DFT results

When monoclinic Rb2InGaAs2O (space group Cm, No. 8) is calculated with HSE, the volume is 26 Å³/atom.
When triclinic Sc2Al3SiGe (space group P-1, No. 2) (P-1-ordered, unlike-pair fraction 0%) is calculated with SevenNet-l3i5 (machine-learned potential), the volume is 18 Å³/atom.
We ran PET-MAD-S 1.6 (machine-learned potential) on Ga4AlN2As3 (space group R3m) and found that its volume is 18 Å³/atom.
We ran PET-OMat-S (machine-learned potential) on MnPd5 (space group Amm2) and found that its volume is 15 Å³/atom.
We ran HSE on orthorhombic potassium lithium titanium selenide K2Li2TiSe4 (space group C222, No. 21) and found that its volume is 28 Å³/atom.
We ran r2SCAN+rVV10 on Ti2Ru2CoCuAl2 (space group P-4m2) (P-4m2 order with 67% unlike pairs) and found that its volume is 13 Å³/atom.
When orthorhombic K3BrI2 (space group Imm2, No. 44) is calculated with GGA-PBEsol, the volume is 56 Å³/atom.
When orthorhombic TiW2Ga3 intermetallic (space group Cmmm, No. 65) is calculated with MS-PBEl, the volume is 15 Å³/atom.
When Zr3In2Ga (space group P4/mmm) (-2.25% uniaxial strain along [100]) is calculated with HSE, the volume is 21 Å³/atom.
When Zr2TaS5Te (space group Cm) (+0.5% biaxial strain in the (001) plane) is calculated with rVV10, the volume is 24 Å³/atom.
When cubic Ba3GeO (space group Pm-3m, No. 221) is calculated with LAK, the volume is 32 Å³/atom.
We ran B3PW91 on tetragonal cadmium lead selenide CdPb3Se4 (space group I-42m, No. 121) and found that its volume is 37 Å³/atom.
We ran GGA-PBEsol on rhombohedral gold tin antimonide Au2SnSb (space group R-3m, No. 166) and found that its volume is 23 Å³/atom.
We ran GGA-PBEsol on tetragonal Sc4ZrFe5 intermetallic (space group P4/mmm, No. 123) (at 4 gigapascals) and found that its volume is 14 Å³/atom.
When orthorhombic Cu2Au6In intermetallic (space group Immm, No. 71) is calculated with SevenNet-l3i5 (machine-learned potential) (remark: doubtful: it relaxed to a cell whose proportions differ from the given one's by over 8%), the volume is 17 Å³/atom.
When monoclinic I2Br (space group C2, No. 5) (uniaxial strain ∥ [100]: -0.5%) is calculated with MACE-MPA-0+D3(BJ) (machine-learned potential), the volume is 41 Å³/atom.
When La2FeScSe6 (space group Fm-3m) (at 1 GPa) is calculated with CHGNet 0.3.0 (machine-learned potential), the volume is 23 Å³/atom.
When cubic strontium zinc oxide Sr3ZnO4 (space group Pm-3m, No. 221) is calculated with TM, the volume is 16 Å³/atom.
We ran rSCAN on CaSn2Se3 (space group P-3m1) and found that its volume is 27 Å³/atom.
When rhombohedral cobalt palladium silicide CoPdSi4 (space group R-3m, No. 166) is calculated with GGA-PBEsol, the volume is 14 Å³/atom.
We ran r2SCAN-L on MgHg3Se3Te (space group Amm2) and found that its volume is 31 Å³/atom.
When PtS (space group P42/mmc) (+1.5% biaxial strain in the (001) plane) is calculated with WC, the volume is 19 Å³/atom. In experiments on unstrained PtS (P42/mmc), the volume is 18.36 Å³/atom (diffraction).
We ran PET-OMAD-S (machine-learned potential) on tetragonal Ta2Co intermetallic (space group I4/mcm, No. 140) (uniaxial strain ∥ [110]: +1.5%) and found that its volume is 15 Å³/atom. Measurements on unstrained Ta2Co (I4/mcm) find a volume of 15.49 Å³/atom (diffraction).
We ran GGA-PBEsol on orthorhombic Al4ZrGeO10 (space group Amm2, No. 38) and found that its volume is 11 Å³/atom.
When tetragonal Sc2Pd3Ag intermetallic (space group P4mm, No. 99) (biaxial ε_∥ = -2%, (001) plane) is calculated with GGA-PBEsol, the volume is 17 Å³/atom.
We ran r²SCAN on tetragonal Al5N3Sb2 (space group I4/mmm, No. 139) and found that its volume is 16 Å³/atom.
When tetragonal Mg2PdAl intermetallic (space group P4/mmm, No. 123) (uniaxial strain ∥ [100]: -2.4%) is calculated with GGA-PBEsol, the volume is 17 Å³/atom.
When Mo2Sn2C (space group P63/mmc) is calculated with BEEF-vdW, the volume is 17 Å³/atom.
We ran GGA-PBEsol on scheelite-type NaO4I (biaxial ε_∥ = -1%, (001) plane) and found that its volume is 14 Å³/atom. In the lab, unstrained NaO4I (I41/a) shows a volume of 14.18 Å³/atom (diffraction).
We ran AM05 on Lu2CrAlO6 (space group P4/mmm) (remark: not the ground state) and found that its volume is 10 Å³/atom.
When monoclinic LaYRh2In4 intermetallic (space group C2/m, No. 12) (at 4.5 gigapascals) is calculated with r²SCAN, the volume is 21 Å³/atom.
We ran optPBE-vdW on LaVO4 (space group I41/a) and found that its volume is 14 Å³/atom. In experiments on LaVO4 (P21/c), the volume is 13.90 Å³/atom (293 K, diffraction).